First-principles data

DFT-r2SCAN gives Bi2TaNbO8 (space group P2/c) a mean distance d_avg of the 4 nearest atoms from the Nb site of 1.848 Å.
DFT-r2SCAN predicts that BaSbAs2 (space group No. 12) (at 1 GPa) has a longest As–X distance (X = first-shell neighbor) of 2.641 Å and a (V − V0)/V0 of -2.627 %.
DFT-PBEsol predicts that Mg4TiSnO8 (space group P-1) (remark: doubtful) has an orientationally averaged effective hole mass (harmonic average) of 2.204 m_0.
DFT (LDA) gives CoBiO3 (space group Pm-3m) a computed band gap of 0.00 eV. Experiment gives CoBiO3 (tetragonal perovskite, P4mm) a band gap of 1.7 eV (powder, soft X-ray emission and absorption).
DFT (LDA) predicts that Ti3Pt3GeSi2 (space group Imm2) (remark: doubtful) has an effective mass of electrons of 0.53 m_0.
DFT (LDA) gives Kr (space group P63/mmc) (+2% uniaxial strain along [1-100]) an average volume per atom of 38.1 Å³/atom.
DFT-PBEsol gives ZnCd2S2Se (space group No. 107) an average DOS within approximately ±0.2 eV of the Fermi level of 0.174 states/eV per atom.
TPSS predicts that Sr2CoB2O6 (space group No. 12) (remark: doubtful: it includes the strain energy of another functional's geometry) has a formation energy per atom of -2.44 eV/atom.